DFT results

BaMg2S3 (P-3m1)
functional: HSE06+BSE
real part of the complex refractive index at 589 nm with excitonic effects: 2.590

ordered W0.5Mo0.5 (C2/m)
functional: hybrid DFT (HSE06)
computed Eg: 0.00 eV

ordered Zr0.5Ti0.5O2 (C2), under biaxial strain of +3% in the (001) plane, other dimensions fixed
functional: DD-PBE0
computed lowest direct band-gap energy E_dir: 5.330 eV
experiment: unstrained Zr0.5Ti0.5O2 (alloy, Pbcn): band gap = 3.65 eV (diffuse reflectance at room temperature)

LaOsSi3 (I4mm)
functional: hybrid DFT (HSE06)
volume: 18.1 A^3/atom

PdNi4 (I4/m)
functional: DFT-PBEsol
volume: 11.3 A^3/atom

orthorhombic SiS2, uniaxial strain ∥ [100]: -1.5%
functional: HSE06+D3
computed lowest direct band-gap energy E_dir: 4.516 eV
strain energy per atom: 0.167 meV atom⁻¹
uniaxial stress (tension positive): -0.109 GPa

LaSrSb2As2 (Amm2)
functional: DFT (r2SCAN)
heat of formation: -1.01 eV atom⁻¹

Rh5Cu (P4/mmm), at a pressure of 4 GPa
functional: hybrid DFT (HSE06)
remark: without LO-TO splitting
maximum zone-center phonon frequency (no LO-TO splitting): 264 cm^-1